DFT results

When TiIr7 in Fm-3m is calculated with r2SCAN, the a-axis lattice constant is 7.709 Å, the theoretical density is 20.20 g/cc and the ⟨d_NN⟩ is 2.725 Å.

We ran HSEsol on Pd5Au in C2/m, monoclinic (at 16 GPa) and found that its density of states within about 0.2 eV of the Fermi energy is 1.104 states/eV per atom.

We ran HSE03 on AlRe4W in F-43m, cubic and found that its isotropic Poisson ratio (VRH) is 0.479, its v_L (polycrystal) is 4.358 km s⁻¹, its shear sound speed (polycrystalline) is 0.883 km s⁻¹ and its θ_D^el is 120.2 K.

We ran HSE06 on Ni2UP2O10 in P-1, triclinic and found that its calculated smallest valence-to-conduction band gap at the same k-point is 3.764 eV, its hole eff. mass (directional harmonic avg.) is 2.337 m₀ and its highest spin magnetic moment among all atomic sites is 1.738 μ_B.

When FeTl2BiO6 in R3, rhombohedral is calculated with r2SCAN (remark: not the ground state), the θ_D^el is 298.2 K.

When Al7Ti in Fm-3m, cubic ((001) biaxial strain, ε = -1%) is calculated with HSE06, the volume per atom is 15.9 Å^3/atom.

We ran rev-vdW-DF2 on InYCl6 in C2/m, monoclinic and found that its E_onset (α = 10 μm⁻¹) is 3.896 eV, its optical reflectance for 589 nm light is 11.00 %, its n(589 nm) is 1.992, its k at 589 nm is 0.000, its n(193 nm) is 1.909 and its k at 193 nm is 0.928.

When Sn4Pt4PdNi3 in Cm, monoclinic is calculated with SOGGA (remark: doubtful: it includes the strain energy of another functional's geometry), the heat of formation is -0.33 eV atom⁻¹.

When AlZnZr2 in P4/mmm, tetragonal is calculated with SOGGA, the lowest zone-centre optic mode frequency (negative when imaginary) is 128.8 cm⁻¹.

When Ni3Cu2 in R-3m is calculated with PBEsol, the density of states within about 0.2 eV of the Fermi energy is 1.130 states/eV per atom, the spin polarization near E_F is -64.78 % and the highest spin magnetic moment among all atomic sites is 0.646 μ_B.

We ran r2SCAN on wolframite-type TaGaO4 in P2/c, monoclinic ((001) biaxial strain, ε = +2%) and found that its strain energy per atom is 9.525 meV/atom and its average in-plane stress (σ_xx + σ_yy)/2 (tensile > 0) is 6.926 GPa.

We ran MACE-MPA-0 (machine-learned potential) on Ni2CrMg5O8 in P4/mmm, tetragonal and found that its bulk modulus is 153 GPa.

When Sr4Ti3O10 in I4/mmm is calculated with HSE06, the volume per atom is 12.6 Å^3/atom.

We ran mBEEF on Ag3SiTe4 in Pmn21 and found that its density of states within about 0.4 eV of the Fermi energy is 0.533 states/eV per atom.

When ordered IrBiTe0.25S0.75 in R3, rhombohedral is calculated with HSE06, the calculated energy gap is 1.04 eV.

When Sn2ZnS2Se in Cmc21 is calculated with r2SCAN, the theoretical density is 4.373 g/cc, the ⟨d_NN⟩ is 2.428 Å, the a-axis lattice constant is 11.54 Å, the unit cell dimension b is 9.512 Å, the c-axis length is 6.169 Å and the mean distance between the tin site and the 4 closest atoms is 2.865 Å.

When Sn2H2Cl4 in P21/c, monoclinic (at 1 GPa) is calculated with r2SCAN+rVV10, the first-shell H bond distance (max.) is 1.695 Å and the relative change in volume ΔV/V_0 is -7.629 %.

When Zn5Au in P21/m, monoclinic is calculated with PET-OMAD-S (machine-learned potential) (remark: doubtful: it relaxed to a cell whose proportions differ from the given one's by over 8%), the heat of formation is -0.11 eV atom⁻¹.

When Cu2Ni7 in P-31m, trigonal is calculated with r2SCAN, the single-crystal elastic constant C13 is 120.7 GPa, the single-crystal elastic constant C33 is 374.1 GPa, the single-crystal elastic constant C44 is 76.17 GPa, the highest spin magnetic moment among all atomic sites is 0.708 μ_B, the isotropic Poisson ratio (VRH) is 0.309 and the v_L (polycrystal) is 5.907 km s⁻¹.

When CClF3 in Cmc21, orthorhombic (at 3 GPa) is calculated with r2SCAN+D3(BJ), the volume per atom is 13.1 Å^3/atom.

As measured, ZnSe (F-43m) has a volume of 22.55 Å³/atom (diffraction). When ZnSe in I4/mmm is calculated with rev-vdW-DF2, the volume per atom is 22.4 Å^3/atom.

When CdSe in Fm-3m (+5.4% shear strain between [110] and [001]) is calculated with r2SCAN, the strain energy per atom is 6.477 meV/atom, the shear stress τ is 1.659 GPa and the Fermi-surface average of v_F is 3.070 10⁵ m/s.

When ordered Al2SiSe0.5S0.5 in I-42m, tetragonal is calculated with HSE06, the calculated energy gap is 1.15 eV.

We ran r2SCAN on Ru5Fe3 in P2/m, monoclinic and found that its volume per atom is 13.0 Å^3/atom.